Simulation summary

[optB86b-vdW] Bi₃S₄ (space group R3̄m): calculated density = 6.84 g cm⁻³, energy above the convex hull of competing phases = 80 meV per atom, density of states at the Fermi energy = 0.35 per eV per atom
[DFT-r2SCAN] Ti₄CO (space group I4̄m2): volume = 12.9 A^3/atom
[r²SCAN with independent particles and HSE06's gap] chalcopyrite CdSiP₂: spread of the absorption onset energy E_onset between polarisations = 0.01 eV, electronic contribution to the relative permittivity at the independent-particle level = 9.14, photovoltaic efficiency limit for an absorber thickness of 500 nm = 6.2 %, absorption coefficient at 589 nm = 0.00 per μm
[DFT-r2SCAN] ZrFe₆Ge₆ (space group P6/mmm): volume = 13.9 A^3/atom; vs experiment: volume = 13.59 Å³/atom (diffraction)
[DFT-r2SCAN] YRhGa (space group Pnma), (100) surface: workfunction = 2.80 eV
[perturbation theory (r²SCAN)] calcite-type GaBO₃: ion-clamped dielectric constant passed to AMSET = 3.5
[the RPA on the rivals' mixture (on r²SCAN's orbitals)] BaAgIn₄ (space group Cmcm): RPA energy relative to competing phases = 36 meV per atom
[DFT-r2SCAN] K₃EuV₂O₈ (space group P2₁/m): calculated density = 3.79 g cm⁻³, energy above the convex hull of competing phases = -39 meV per atom, cohesion energy = 5.31 eV/atom
[PBE0] Cs₂ZrO₃ (space group Cmcm): enthalpy of formation = -2.51 eV/atom
[DFT-r2SCAN] BaCu₂O₂ (space group I4₁/amd): high-frequency dielectric constant ε_∞ (r2SCAN) = 5.54
[DFT-r2SCAN] Tl₃P₁₁ (space group Pbcn): high-frequency dielectric constant ε_∞ (r2SCAN) = 8.15
[HSE06+D3] AgCN (space group R3m): magnetic moment per atom = 0.00 Bohr magnetons per atom
[HSE06 with spin-orbit coupling] ordered SnSe₀.₅S₀.₅ (space group P2₁/m): E_g,dir − E_g (HSE06+SOC) = 0.47 eV, decrease in the HSE06 bandgap on including SOC = 0.02 eV
[r²SCAN+rVV10] ZnSc₂Se₄ (space group Fd3̄m): modulus of rigidity = 30 GPa, modulus of elasticity = 78 GPa
[r²SCAN+rVV10] Ga₄GeBi₂Te (space group I4̄2m), (102) surface: surface energy per unit area = 0.60 J/m²
[DFT-PBEsol] La₃MgN (space group Pm3̄m), (210) surface: workfunction = 2.65 eV
[DFT-r2SCAN] ordered ZrIn₀.₈Al₀.₂ (space group P4/mmm): ⟨ε_2^inter⟩ (λ = 800–2500 nm) = 21.5, average 700–1350 nm optical absorption per particle volume for a small spherical nanoparticle in water = 6.7 μm² per μm³, average 400–700 nm optical absorption per particle volume for a small spherical nanoparticle in water = 14.0 μm² per μm³
[r²SCAN, for the best-conducting or the mean polarisation] C11b Zr₂Cu (remark: above a zero of ε1 at 0.90 eV that is too damped to count): energy ħω_pl of the lowest plasma resonance (highest-conductivity or mean polarisation) = 15.52 eV
[DFT-r2SCAN] BaZnAsF (space group P4/nmm): calculated density = 5.69 g cm⁻³, energy above the convex hull of competing phases = -24 meV per atom
[evGW0] InSnO₃ (space group P3̄1m): computed energy band gap = 2.79 eV
[r²SCAN+rVV10] Sr₃GeO (space group Pnma): volume = 25.5 A^3/atom; vs experiment: volume = 25.73 Å³/atom (diffraction)
[DFT-r2SCAN] Ti3Sn (space group Pm-3n), (321) surface: surface energy per unit area = 1.82 J/m²
[Boltzmann equation in the hybrid HSE06] rocksalt BaTe: relative coherence contribution to the lattice thermal conductivity at 300 K (BTE, HSE06) = 0.61 %, κ_ph anisotropy ratio (max/min, 300 K, HSE06-BTE) = 1.00, κ_L along the lowest-κ_L direction (HSE06, 300 K) = 7.40 W/(m·K), average fractional linewidth Γ/ω at T = 300 K from the HSE06 phonon BTE = 1.08 %, average lattice thermal conductivity at 300 K from the Boltzmann transport equation (HSE06) = 7.39 W/(m·K)
[DFT-r2SCAN] TlWSbO6 (space group Ima2): modulus of rigidity = 70 GPa, modulus of elasticity = 172 GPa
[Boltzmann equation in r²SCAN, with Nb's mass set to 180.9] SrNb₄O₁₀ (space group P1), temperature: 300, mass of: Nb, mass: 180.9: directionally averaged κ_L at 300 K from the r2SCAN phonon BTE with one element's mass altered = 3.43 W/(m·K), lattice thermal conductivity along the most conductive direction at 300 K (BTE, r2SCAN, atomic mass of one element changed) = 4.04 W/(m·K), κ_lat along the lowest-conductivity axis (T = 300 K, BTE, r²SCAN, mass of one atomic species changed) = 2.56 W/(m·K), r2SCAN-BTE phonon thermal conductivity anisotropy factor (highest/lowest direction) at 300 K after changing the atomic mass of one element = 1.58, mean phonon thermal conductivity of the isotopically pure crystal at 300 K from the Boltzmann transport equation in r2SCAN, with the mass of one element altered = 3.43 W/(m·K), mean relative phonon linewidth at 300 K (BTE, r2SCAN, one element's mass changed) = 2.30 %
[HSE06+D3] ZnGa2GeN4 (space group I-42m): computed smallest direct band-gap energy E_g,dir = 3.16 eV, bandgap calculated with spin–orbit coupling (SOC) = 3.16 eV, calculated density = 6.24 g cm⁻³, energy above the convex hull of competing phases = 9 meV per atom; vs experiment: ZnGa2GeN4 (alloy, P63mc): band gap = 3.02 eV
[DFT-r2SCAN] ordered TiGe₁.₅Si₀.₅ (space group Amm2): K_0 = 120 GPa
[r²SCAN+rVV10] wurtz-stannite Li₂CdGeO₄: magnetic moment per atom = 0.00 Bohr magnetons per atom
[r²SCAN with the gap of HSE06, with independent particles] Rb₃Ag₃Bi₂ (space group R3̄m): film extinction coefficient at 248 nm = 1.63, film refractive index at 248 nm = 1.41
[DFT-HSE06] Y₃Sb₅O₁₂ (space group I4̄3m): computed energy band gap = 4.24 eV
[derived from displacements and Berry phases for the dielectric response (r²SCAN)] BaGd2O4 (space group Pnma): average polar-mode frequency ⟨ω⟩ = 191 1/cm
[G0W0 from r²SCAN] Pt3Si2 (space group I4/mmm): G0W0 electron lifetime at 2 eV = 12.7 fs, mean free path for inelastic scattering of 2 eV electrons at the G0W0 level = 9.7 nm, mean free path for inelastic scattering of 5 eV electrons at the G0W0 level = 2.3 nm, G0W0 hole lifetime at 2 eV = 11.8 fs, hole IMFP at 2 eV (G0W0) = 4.5 nm